Simulation summary

With PET-OMAD-S (machine-learned potential), we obtain for GaSc2YC [#123] a cell volume per atom of 19 A^3/atom.

With PET-MAD-S 1.6+D3(BJ) (machine-learned potential), we obtain for SnCd2Br6 [#12] a cell volume per atom of 31 A^3/atom.

With PBEsol, we obtain for Fe3Ni4Ga [I4/mmm] a cell volume per atom of 11 A^3/atom.

Calculations on Nb2TaGe6 [#21] with PBEsol yield a cell volume per atom of 16 A^3/atom.

With r2SCAN, we obtain for GaBa6Sb2 [#189] a cell volume per atom of 42 A^3/atom.

Calculations on Al4Co2Ru3Ta [#38] with PBEsol yield a cell volume per atom of 13 A^3/atom.

With PBEsol, we obtain for SrPdP [Amm2] a cell volume per atom of 21 A^3/atom.

Calculations on Al6Co6VNb4TaLi6 [#1] with HSE06 yield a cell volume per atom of 13 A^3/atom.

Calculations on AgGa2AsSe2 [I-4m2] with PBEsol yield a cell volume per atom of 24 A^3/atom.

Calculations on MoWS2Se2 [#10] with rVV10 yield a cell volume per atom of 20 A^3/atom.

With PBEsol, we obtain for CoB [#63] a cell volume per atom of 8 A^3/atom. Experiment gives CoB (Pnma) a volume of 7.86 Å³/atom (diffraction).

With r2SCAN+D3(BJ), we obtain for SnNbHfS6 [#149] a cell volume per atom of 22 A^3/atom.

Calculations on PdCrP [#189] with PBEsol yield a cell volume per atom of 14 A^3/atom.

With r2SCAN, we obtain for Sn4NiIr [#123] a cell volume per atom of 21 A^3/atom.

Calculations on CdMgS2 [#59] with r2SCAN yield a cell volume per atom of 19 A^3/atom.

Calculations on VLi2KO4 [#121] with MACE-MPA-0+D3(BJ) (machine-learned potential) yield a cell volume per atom of 13 A^3/atom.

With r2SCAN, we obtain for ScYSe2 [#8] a cell volume per atom of 22 A^3/atom.

With LDA, we obtain for D019 AlNi3 a cell volume per atom of 11 A^3/atom.

With HSE06, we obtain for Sn2CaSr3O8 [#38] a cell volume per atom of 15 A^3/atom.

Calculations on Bi2CoScZr2Hf3 [#40] with MACE-MPA-0 (machine-learned potential) yield a cell volume per atom of 22 A^3/atom.

With SevenNet-0 (machine-learned potential), we obtain for CoRu5Mo2 [#123] a cell volume per atom of 14 A^3/atom.

With PBEsol, we obtain for Ga3Ni3ZrHf2 [#38] a cell volume per atom of 15 A^3/atom.

With r2SCAN+D3(BJ), we obtain for AlGa2 [#123] a cell volume per atom of 17 A^3/atom.

With r2SCAN+rVV10, we obtain for Ca3Y3As2PS3 [Cm] a cell volume per atom of 24 A^3/atom.